At the PBEsol ΔSCF on r²SCAN+rVV10 geometries level, a surface Zr atom (bonded to 7 O, and to N of the adsorbate; 1.1 Å below the adsorbate-free surface's top heavy atom) beside the adsorbed product of the step O-H* + O-Hf(C5H5)(NMe2)2* → (O)2Hf(C5H5)(NMe2)* + HNMe2 (earlier: HfCp(NMe2)3 binds at O-H and loses NMe2 as HNMe2) on hydroxylated monoclinic ZrO2(-111), with 4.5 bridging OH per nm² (coverage 0.75 per nm²) (remark: its lab check passed, but had no case like this; the product may have lower forms; less sure for a transition metal in a compound) shows a core-level Zr 3d5/2 binding-energy shift (relative to the substrate's own line) of 0.22 eV.
At the rev-vdW-DF2 level, Mo in place of one Al atom 5.3 Å below the Al-terminated Al3Ta(110) surface (remark: this method missed its lab check on pure metals) shows a substitution energy (Mo taken from solid Mo, Al returned to solid Al) of 1.61 eV.
At the harmonic transition-state theory on rev-vdW-DF2 level, the reaction of a surface-bound acac ligand with one O adatom yielding surface-bound CH$_3$C(O)CHC(CH$_2$)O and OH on the (111) face of Pt (acac: acetylacetonate) (remark: this method missed its lab check on barriers; the barrier may be too low, as DFT didn't follow the whole path) shows a log10 of the forward rate constant in s⁻¹ (200 °C, per site at unit coverages) of 4.2, a log10 of the forward rate constant in s⁻¹ (300 °C, per site at unit coverages) of 5.7, a log10 of the forward rate constant in s⁻¹ (400 °C, per site at unit coverages) of 6.8 and a log10 of the backward rate constant in s⁻¹ (300 °C, per site at unit coverages) of 3.4.
According to transition-state theory on HSE06-D3(BJ)//r²SCAN+rVV10, the reaction O-H* + Hf(MeCp)2Me(OMe) → O-Hf(MeCp)2Me* + MeOH (Hf(MeCp)2Me(OMe) = methoxo(methyl)bis(methylcyclopentadienyl)hafnium) at a full inhibitor layer of acetic acid (bound by AcOH + OH* → C2H3O2* + H2O; 3.4 per nm²), less one molecule per cell, on a-SiO$_2$ (4.1 OH/nm²) (1.45 nm² supercell, gas pressure 10 Pa) (remark: not checked against measurements; one patch of a glass that a learned potential made; the slab has a lower form; with estimated vibrations) has a log10 of the rate constant of the reaction from the adsorbed state in s⁻¹ (250 °C) of 2.5.
At the RPBE on rescaled r²SCAN geometries level, the Ta-Cl pair (Ta on Cu's site and Cl on Cu's site) in Cu [Fm-3m] (108-site supercell, 4.01 Å apart, on lattice sites 3.57 Å apart, sharing no host neighbours) (remark: the same calculation in r2SCAN missed its lab check on indium's pairs in Cu and Ag; the interaction reaches far, so further shells and periodic images may matter) shows a binding energy (positive if they attract) of -0.105 eV.
At the LAK on r²SCAN geometries level, an O atom (neighbours Zn at 2.07 Å (which has 5 O), In at 2.10 Å (4 O), In at 2.21 Å (5 O), In at 2.22 Å (5 O); 3.75 Å from the defect) at interstitial H (charge -1; as H on metal; nearest metals In at 1.9 Å, In at 1.9 Å, Zn at 2.8 Å, Zn at 2.9 Å and In at 3.1 Å) in a-InZnO (In:Zn = 5:1) (remark: such values missed their lab check; a learned potential made the glass; usually not the lowest form at this charge; includes a lasting rearrangement of the glass) shows a quadrupole coupling C_Q of ¹⁷O of 1.89 MHz and a field-gradient asymmetry η of 0.20.
At the r²SCAN+rVV10 level, few-layer MoS$_2$ (5 layers, AbA BaB AcA CbC BcB stacking order) (stacking listed bottom to top, anions in uppercase) (remark: not checked against measurements) shows a conduction band minimum relative to the vacuum above (at K) of -4.500 eV, a share of the conduction band minimum on layer 1 from the bottom of 0.00 %, a share of the conduction band minimum on layer 2 from the bottom of 100 %, a share of the conduction band minimum on layer 3 from the bottom of 0.00 %, a share of the conduction band minimum on layer 4 from the bottom of 0.00 % and a share of the conduction band minimum on layer 5 from the bottom of 0.00 %.
At the r²SCAN+rVV10 level, the reaction SiH2* → SiH* + H* (decomposition of an adsorbed fragment; the group's H moves to a surface Ge atom that is bonded to its site) bridging neighbouring atoms of two dimers in one row (Ge and Ge) on otherwise clean silicon (001)-(2×1) surface whose top atomic layer is germanium (A = 2.36 nm² per surface cell) (remark: the reference surface relaxed to a lower form) shows a length of the new H-Ge bond in the product of 1.54 Å.
At the ωB97M-V//ωB97X-D3(BJ) level, the gas-phase dissociative electron attachment e⁻ + nHexNH2 → CH3CH2CH2CH2CH2CH2 + NH2⁻ (parent molecule: hexylamine) (remark: not checked against measurements) shows a thermochemical threshold energy at 0 K of 2.96 eV.
At the ωB97X-D3(BJ) level, gaseous MoF2Cl⁻ (quintet, anion of: chlorodifluoromolybdenum) shows a Hirshfeld charge on the Mo atom of 0.30 e, a Hirshfeld charge on each F atom of -0.42 e, a Hirshfeld charge on the Cl atom of -0.46 e, a Hirshfeld spin population on the Mo atom of 3.64, a Hirshfeld spin population on each F atom of 0.12 and a Hirshfeld spin population on the Cl atom of 0.12.
In the lab, AlNi (CsCl structure (B2), Pm-3m) shows a work function of 4.81 eV ((110) face, photoemission low-energy cutoff). At the RPBE//rev-vdW-DF2 level, a (1 1 1)-oriented AlNi surface [No. 221] (outer planes as cut: Ni/Al/Ni/Al at depths of 0.0/0.8/1.7/2.5 Å) (remark: not checked against measurements) shows a work function of 4.2 eV.
According to LC-ωPBE-D3(BJ)/SMD//B3LYP-D4, Si–Si bond scission in Si(SiH$_3$)F$_2$-SiH$_3$ (Si cluster model) by aqueous F⁻ in the presence of NH$_4$⁺ (3 additional explicit water molecules, 1 M preassociated etchant, associative pathway) (remark: this method missed its lab check) has a Gibbs energy barrier at 25 °C (largest rise from the reactants or any minimum reached first) of 82.4 kJ/mol and a log10 of the Eyring rate per bond in s⁻¹ (25 °C, 1 mol/L of preassociated etchant) of -1.6.
At the PBEsol ΔSCF on r²SCAN geometries level, N on O's site next to W on In's site in bixbyite In2O3 [Ia-3] (charge +2, on the In site with 6 O at 2.13 to 2.23 Å, atom: N with 1 W at 1.80 Å and 3 In at 2.32 to 2.39 Å, part of the defect) (remark: such values missed their lab check) shows a core-level N 1s binding-energy shift (relative to N on O's site at charge -1) of 2.12 eV.
According to ωB97X-D3(BJ), gaseous LaMe3⁻ (doublet, anion of: trimethyllanthanum) has a zero-point energy of 2.639 eV.
At the ωB97M-V//PBE0-D3(BJ) level, the gas-phase reaction Hf(OEt)4 → HfH(OEt)3 + MeCHO (remark: not checked against measurements) shows a reaction enthalpy at 298 K of 218.6 kJ/mol, a Gibbs energy of reaction at 298 K and 1 bar of 171 kJ/mol, a Gibbs energy of reaction at 500 K and 1 bar of 135 kJ/mol and a Gibbs energy of reaction at 700 K and 1 bar of 98 kJ/mol.
According to r²SCAN+rVV10 on rev-vdW-DF2 geometries, an ordered monolayer of the sulfonic acid C4H10O3S (R-SO3H → RSO3* + H*, R = butyl, H* on a surface anion) on bare (0001) surface of α-Al$_2$O$_3$ (1-molecule cell, 5.11 molecules/nm²) (remark: this kind of calculation missed its lab check; such changes were mostly too negative) has a change in work function on coating (the step in the vacuum level, with no band bending) of -1.99 eV.
At the detailed balance with unit sticking on r²SCAN+rVV10//rev-vdW-DF2 level, HCHO* on Si-terminated Mo$_3$Si(110) (remark: the same calculation in rev-vdW-DF2 missed its lab check on binding energies) shows a log10 of the desorption rate constant in s⁻¹ (200 °C) of 3.2, a log10 of the desorption rate constant in s⁻¹ (300 °C) of 5.6 and a log10 of the desorption rate constant in s⁻¹ (400 °C) of 7.3.
According to LC-ωPBE-D3(BJ)/SMD//B3LYP-D4, the reaction of H$_2$O$_2$ with YCl$_2$(H$_2$O)–OY(OH)$_2$(H$_2$O) (model compound for Y$_2$O$_3$) in water that cleaves the Y–O linkage but not the reagent's O–O bond (3 additional explicit H₂O, etchant at 1 mol L⁻¹, path starting with binding of the new group at the metal center) (remark: this method missed its lab check; the change with temperature is unreliable; the metal has fewer neighbors than in many solids, so may react far more easily than its film; the metal may hold too few waters; ωB97M-V's barriers on metals are below measured ones; forms with a further bridge, which can be much lower, were left out) has a log10 of the Eyring rate per bond in s⁻¹ (80 °C, 1 mol/L of etchant) of 7.4.
According to PBE0-D3(BJ)//ωB97X-D3(BJ), gaseous Zn(EtCp)⁺ (singlet, cation of: (ethylcyclopentadienyl)zinc) has an electronic energy of the triplet relative to the singlet of 0.19 eV.
At the r²SCAN ΔSCF on r²SCAN+rVV10 geometries level, a surface Ga atom (bonded to 3 N, and to O of the adsorbate; 0.1 Å below the adsorbate-free surface's top heavy atom) beside reacted acetic acid (split into C2H3O2 (on Ga) and H (on N)) on pristine GaN(10$\bar{1}$0) (adsorbed at an areal density of 1.01/nm²) (remark: its lab check passed, but had no case like this; other products may be lower) shows a core-level Ga 2p3/2 binding-energy shift (relative to the substrate's own line) of 0.85 eV, an initial-state part of the Ga 2p3/2 shift (relative to the substrate's own line) of 0.50 eV and a final-state (screening) part of the Ga 2p3/2 shift (relative to the substrate's own line) of 0.35 eV.
At the r2SCAN level, Sc at the (10-11)[1-210] symmetric tilt grain boundary in hcp Ru (1.52 solute atoms per nm²) (remark: this method missed its lab check) shows a segregation energy from its most stable site in bulk Ru (negative if bound) (most stable site) of -0.47 eV.
According to PBE0-D3(BJ)/SMD//B3LYP-D4 with no outer waters, the aqueous conversion of [WO2(C2H4NO2)(C2H5NO2)(OH)] (distorted octahedral, singlet, ligand bound by 1 amine N and 2 carboxyl O, protonated at amine N) to [WO2(C2H4NO2)(C2H5NO2)(OH)(H2O)] (octahedral, singlet, ligand bound by 2 carboxyl O, protonated at amine N) (balanced by liquid water; ligand, in any protonation state: glycinate) (remark: not checked against measurements) has a standard Gibbs energy change at 25 °C of 31.8 kJ/mol.
At the one-shot HSE06 on r²SCAN+rVV10 orbitals and geometries level, an unsupported ultrathin film of rutile-phase SnO$_2$ (P42/mnm) consisting of 6 cation planes parallel to (100) (bare surfaces) (remark: not checked against measurements; a one-shot gap may be too wide; the k-mesh can miss a band edge) shows an electron affinity (from the bulk band edge, mean of both faces) of 6.37 eV.
According to optB88-vdW//rev-vdW-DF2, the bond scission of adsorbed CH$_3$OH that gives CH$_3$* and OH* on Si-terminated WSi$_2$(112) with the tetragonal crystal structure (remark: the same calculation in rev-vdW-DF2 missed its lab check; a structure isn't fully relaxed) has an activation barrier from the adsorbed reactant of 0.74 eV and an energy of the transition state relative to the gas-phase reactant of 0.03 eV.